First-principles data

| compound | space group | system | functional | remark | theoretical smallest valence-to-conduction band gap at the same k-point [eV] | measured |
|---|---|---|---|---|---|---|
| AlBN2 | R3m | -3% biaxial strain in the (11-20) plane, other dimensions held | GW (G0W0@PBE) | - | 5.548 | - |
| zinc-blende AlAs | F-43m | -3% uniaxial strain parallel to [110] | GW (G0W0@PBE) | - | 2.592 | unstrained AlAs (F-43m): smallest direct gap 3.0 eV (300 K) |
| rhombohedral GeSe | R3m | - | DFT-LDA | - | 0.327 | GeSe (Pnma): smallest direct gap 1.15 eV (single crystal, room-temperature absorption) |
| rhombohedral GeTe | - | biaxially strained by +0.75% in the (0001) plane | PBE0@PBE | - | 1.547 | - |
| ZnCdS2 | P-4m2 | using the CdZnSe2 cell parameters | PBEsol0 | - | 2.709 | - |
| rock-salt SrSe | - | - | GW (G0W0@PBE) | - | 4.116 | smallest direct gap 4.47 eV (single crystal, optical spectra) |
| rutile-type SiO2 | - | pressurized to 4 GPa | GW (G0W0@PBE) | - | 8.185 | SiO2 (P42/mnm) at ambient pressure: optical gap 8.75 eV (single crystal, 290 K, optical absorption threshold) |
| cubic Rb2Se | - | pressurized to 2 GPa | GGA-PBEsol | - | 2.491 | - |
| antiperovskite Sr3NSb | - | - | DFT-LDA | doubtful: the gap is so narrow that the bands may be crossed or inverted | 0.051 | band gap 1.15 eV (powder, diffuse reflectance) |
| sphalerite-type CdSe | - | - | GGA-PBEsol | - | 0.475 | band gap 1.7 eV (zincblende, 300 K) |
| cubic CdS | F-43m | biaxially strained by +4.5% in the (001) plane | GW (G0W0@PBE) | - | 1.666 | unstrained CdS (sphalerite, F-43m): band gap 2.42 eV (298 K) |
| zinc-blende ZnS | F-43m | - | HSE06 hybrid DFT | - | 3.494 | band gap 3.6 eV (sphalerite) |
| marcasite-type FeP2 | Pnnm | - | PBE0 | - | 2.446 | - |
| cubic BN | - | +1% biaxial (001) strain at constant perpendicular cell length | PBE0 | - | 11.09 | BN (hexagonal (h-BN), P63/mmc): smallest direct gap 6.45 eV (film, doped, 300 K, photocurrent excitation spectroscopy) |
| rock-salt LiCl | Fm-3m | pressurized to 4 GPa | GW (G0W0@PBE) | - | 9.733 | LiCl (rock salt, Fm-3m) at ambient pressure: band gap 9.4 eV (mostly low-temperature values) |
| B1 TlCl | - | - | PBE0 | - | 3.589 | TlCl (CsCl structure, Pm-3m): smallest direct gap 3.41 eV (4.2 K, X6+ to X6-) |
| B3 BeSe | - | - | GGA-PBEsol | - | 4.263 | smallest direct gap 5.5 eV (zincblende, direct gap at zone centre) |
| cubic GaP | - | - | HSE06 hybrid DFT | - | 2.884 | smallest direct gap 2.78 eV (zincblende, 300 K) |
| AlBP2 | R3m | +1.6% uniaxial strain parallel to [0001] | TPSS | - | 1.659 | - |
| antifluorite Na2Se | Fm-3m | - | HSE06 hybrid DFT | - | 3.020 | - |
| B1 KCl | - | - | GW (G0W0@PBEsol) | - | 8.043 | band gap 8.4 eV (rocksalt) |
| cubic SrCl2 | - | -1.5% uniaxial strain parallel to [111] | HSE06@PBE | - | 6.841 | unstrained SrCl2 (Fm-3m): band gap 7.5 eV |
| hexagonal CdTe | - | pressurized to 4.5 GPa | HSE06@PBE | - | 1.692 | CdTe (P63mc): band gap 1.47 eV (film, UV-Vis absorption) |
| ceria (CeO2) | Fm-3m | pressurized to 5 GPa | DFT-LDA | - | 2.142 | CeO2 (cubic fluorite, Fm-3m) at ambient pressure: smallest direct gap 3.27 eV (powder, UV-vis absorption) |